[PET-OMat-S (machine-learned potential)] Fe6Co in C2/m: polycrystalline shear modulus in the Voigt-Reuss-Hill approximation = 84.05 GPa, VRH-averaged elastic modulus E = 210.8 GPa
[PET-OMat-S (machine-learned potential)] Al2Sn2AgPd in P-6m2, no. 187: polycrystalline shear modulus in the Voigt-Reuss-Hill approximation = 10.78 GPa, VRH-averaged elastic modulus E = 30.65 GPa, C11 = 98.51 GPa, C12 = 80.17 GPa, C13 = 46.85 GPa, C33 = 69.43 GPa
[PET-OMat-S (machine-learned potential)] Pd3Co5 in C2/m, no. 12: polycrystalline shear modulus in the Voigt-Reuss-Hill approximation = 78.75 GPa, VRH-averaged elastic modulus E = 204.2 GPa, ν_VRH = 0.297, aggregate compressional wave velocity VP = 5.218 km/s, S-wave velocity of the polycrystalline material = 2.806 km/s, Debye characteristic temperature from elastic data = 399.3 K
[MACE-MPA-0 (machine-learned potential)] Ru3Fe3S8 in R-3m: polycrystalline shear modulus in the Voigt-Reuss-Hill approximation = 33.45 GPa, VRH-averaged elastic modulus E = 91.09 GPa, C11 = 132.4 GPa, C12 = 76.39 GPa, C13 = 107.7 GPa, C33 = 188.2 GPa
[LDA] magnesium silicon nitride (MgSiN2) in P3m1, no. 156: polycrystalline shear modulus in the Voigt-Reuss-Hill approximation = 84.18 GPa, VRH-averaged elastic modulus E = 215.1 GPa, C11 = 305.3 GPa, C12 = 111.0 GPa, C13 = 70.61 GPa [experiment: MgSiN2 (Pna21): shear modulus = 113 GPa (powder), Young's modulus = 281 GPa (powder)]
[PBEsol] rock-salt sodium hydride: polycrystalline shear modulus in the Voigt-Reuss-Hill approximation = 20.43 GPa, VRH-averaged elastic modulus E = 47.80 GPa, C11 = 47.79 GPa, C12 = 12.29 GPa, C44 = 22.45 GPa
[PBE] zinc-blende indium(III) nitride: polycrystalline shear modulus in the Voigt-Reuss-Hill approximation = 50.87 GPa, VRH-averaged elastic modulus E = 133.9 GPa, C11 = 158.7 GPa, C12 = 102.3 GPa, C44 = 75.54 GPa
[PET-OMat-S (machine-learned potential)] YSc7N8 in P4/mmm: polycrystalline shear modulus in the Voigt-Reuss-Hill approximation = 144.0 GPa, VRH-averaged elastic modulus E = 343.2 GPa, C11 = 383.0 GPa, C12 = 75.89 GPa, C13 = 96.63 GPa, C33 = 366.6 GPa